formula, space group, case, measured, method, remark, V/N [Å³/atom]
Hf3PdCoPtAl3, P-6, -, -, r2SCAN, -, 16.6
C14H8S2, P21/c, at 8 GPa, -, rVV10, doubtful: the cell isn't fully relaxed, 8.5
TiAu4, I4/m, "(001) biaxial strain, ε = -1%", -, optPBE-vdW, -, 17.5
PtNO2F6, Cmmm, at 2 GPa, -, rev-vdW-DF2, -, 12.1
Sc2GeO5, C2/c, -1% uniaxial strain along [010], unstrained Sc2GeO5 (C2/c): volume = 12.69 Å³/atom (diffraction), SG4, -, 12.6
SrLaZn2Si2, P-3m1, -, -, SevenNet-l3i5 (machine-learned potential), -, 23.4
PtWSe4, C2/m, -, -, r2SCAN+rVV10, -, 22.5
SrSbVO5, P-1, "(100) biaxial strain, ε = -3%", -, r2SCAN, -, 15.1
AlNbCN, C2/m, -, -, MACE-MPA-0 (machine-learned potential), -, 10.5
A15 V3Pt, Pm-3n, -, volume = 13.95 Å³/atom (diffraction), PBEsol, -, 13.4
Ni2CoGe, F-43m, -, -, SevenNet-0 (machine-learned potential), -, 11.4
Pd4In3Sn3, P2/c, -, -, r2SCAN, -, 20.6